DFT results

Calculations on Cd3ZnAs8 (P-3m1) with MACE-MPA-0 (machine-learned potential) yield an energy of mixing from CdAs2 and ZnAs2 in the P-3m1 structure of 11.15 meV/atom.

With MACE-MPA-0 (machine-learned potential), we obtain for NbLaSe4 (I41/a) a formation energy of -1.08 eV/atom.

Calculations on ThHfCl8 (I-4m2) (+1.5% biaxial strain in (110), no Poisson relaxation) with DFT-PBEsol yield a lowest optical phonon at the zone centre (negative if imaginary) of 41.56 cm⁻¹, a mean electronic relative permittivity of 4.145 and a long-wavelength refractive index (mean over directions) of 2.036.

With mBJ, we obtain for InAl3Sb4 (P-43m) (at 2 GPa) a calculated smallest direct gap of 1.389 eV.

With DFT-HSE06, we obtain for Zn3Hg2Cd3S8 (P3m1) (-3% biaxial strain in (0001), no Poisson relaxation) (remark: without LO-TO splitting) a highest zone-center phonon frequency of 360 cm-1.

With DFT-r2SCAN, we obtain for InGa4As5 (Imm2) (remark: without LO-TO splitting) a highest zone-center phonon frequency of 265 cm-1.

With DFT-r2SCAN, we obtain for MgAg2TiSe4 (I-4) a formation energy of -0.85 eV/atom.

Calculations on Y4Ba3O9 (R-3) with GW (G0W0@HSE06) yield a calculated band gap of 5.22 eV. As measured, Y4Ba3O9 (R3) has a band gap of 5.59 eV (powder, diffuse reflectance).